First-principles data

MoP4Re2Ta (P3m1); PBEsol+DMFT; calculated electronic band gap 0.00 eV
MgCdS2 (I41/amd); DD-r²SCANH; calculated electronic band gap 2.16 eV
AlInMgSe4 (I-4); HSE06 hybrid DFT; calculated electronic band gap 2.83 eV
HfSc2Te4 (Cmmm), (001) biaxial strain, ε∥ = +2%, ε⊥ = 0; WC; calculated electronic band gap 0.00 eV
Al4GaP5 (I-4), (001) in-plane biaxial strain of -1.6%; DD-RSH-CAM; calculated electronic band gap 2.21 eV
AsBi2Ga2In (I-4m2), cell parameters taken from InGa2AsSb2; DFT (PBEsol); calculated electronic band gap 0.00 eV
argutite (germanium dioxide); TPSSh; calculated electronic band gap 3.03 eV; vs lab value: band gap 4.68 eV (rutile, 10 K, optical absorption)
molybdenum dinitride (P-6m2), (0001) biaxial strain, ε∥ = -3%, ε⊥ = 0; DFT (PBEsol); calculated electronic band gap 0.87 eV
RuGa2 (Fddd); r²SCANh; calculated electronic band gap 0.68 eV; vs lab value: band gap 0.36 eV (polycrystal, 95% dense, Arrhenius fit of resistivity above 500 K)
rubidium hexachlorozirconate (R-3); DFT-LDA; calculated electronic band gap 3.39 eV
Hf2NbC2N (I4mm), on the lattice of Hf2ZrC2N; HSE06 hybrid DFT; calculated electronic band gap 0.00 eV
rutile SnO2 (P42/mnm), -1% uniaxial strain along [001]; r²SCAN+rVV10; calculated electronic band gap 1.71 eV; vs lab value: unstrained SnO2 (P42/mnm): band gap 3.6 eV (bulk)